{"formula": "ordered PdSn0.25Si0.75", "sg": "Pm", "xc": "r2SCAN", "volume [Å³/atom]": 16.0}
{"formula": "SrCeMoN4", "sg": "P21/m", "xc": "r2SCAN", "volume [Å³/atom]": 17.1}
{"formula": "C16H28N2O4", "sg": "P-1", "xc": "r²SCAN+rVV10", "volume [Å³/atom]": 8.0}
{"formula": "BaMg6Ge2", "sg": "P4/mmm", "xc": "r2SCAN", "volume [Å³/atom]": 23.9}
{"formula": "Pt5Zn2Sn", "sg": "Pbam", "xc": "r2SCAN", "volume [Å³/atom]": 15.4}
{"formula": "La2RuIr3", "sg": "P63/mmc", "xc": "r2SCAN", "volume [Å³/atom]": 19.0}
{"formula": "Zr6CrSb2", "sg": "P-62m", "xc": "r2SCAN", "volume [Å³/atom]": 21.9}
{"formula": "Y4AuZn2Al", "sg": "R-3m", "xc": "r2SCAN", "volume [Å³/atom]": 23.0}
{"formula": "Sc5Ru4Pd", "sg": "P4/mmm", "xc": "r2SCAN", "volume [Å³/atom]": 16.6}
{"formula": "Cs2CeBi2Se6", "sg": "C2/m", "xc": "r²SCAN+rVV10", "volume [Å³/atom]": 35.8}
{"formula": "rhombohedral CrCl3", "xc": "r²SCAN+U+rVV10", "volume [Å³/atom]": 22.2, "measured": "CrCl3 (P3212): volume = 22.60 Å³/atom (diffraction)"}
{"formula": "RuGa3", "sg": "P42/mnm", "xc": "r2SCAN", "volume [Å³/atom]": 17.6, "measured": "volume = 17.56 Å³/atom (diffraction)"}
{"formula": "Ba3As2O6", "sg": "P-1", "xc": "r2SCAN", "volume [Å³/atom]": 18.9}
{"formula": "Ba2CuMoO6", "sg": "C2", "xc": "r²SCAN+U", "volume [Å³/atom]": 13.9}
{"formula": "Sr3Sn2Ge2", "sg": "Immm", "xc": "r2SCAN", "volume [Å³/atom]": 30.8}
{"formula": "KU2Se6", "sg": "Immm", "xc": "r²SCAN+rVV10", "volume [Å³/atom]": 27.1, "measured": "volume = 27.17 Å³/atom (153 K, diffraction)"}
{"formula": "Ni4CuZn2", "sg": "Immm", "xc": "r2SCAN", "volume [Å³/atom]": 11.5}
{"formula": "Nd7O5(SeO3)4Cl3", "sg": "P-1", "xc": "r2SCAN", "volume [Å³/atom]": 16.7}
{"formula": "RaLa2MnS5", "sg": "I4/mcm", "xc": "r²SCAN+rVV10", "volume [Å³/atom]": 24.8}
{"formula": "Zr2Cr4Ga3N3", "sg": "C2/c", "xc": "r2SCAN", "volume [Å³/atom]": 12.4}
{"formula": "KGd(SO4)2", "sg": "P-1", "xc": "r2SCAN", "volume [Å³/atom]": 13.5}
{"formula": "Cs2UOCl5", "sg": "I4mm", "xc": "r²SCAN+U", "volume [Å³/atom]": 32.9}
{"formula": "LaNi2Zn9", "sg": "I41/amd", "xc": "r2SCAN", "volume [Å³/atom]": 15.0}
{"formula": "Th3Bi4", "sg": "I-43d", "xc": "r²SCAN+rVV10", "volume [Å³/atom]": 31.8}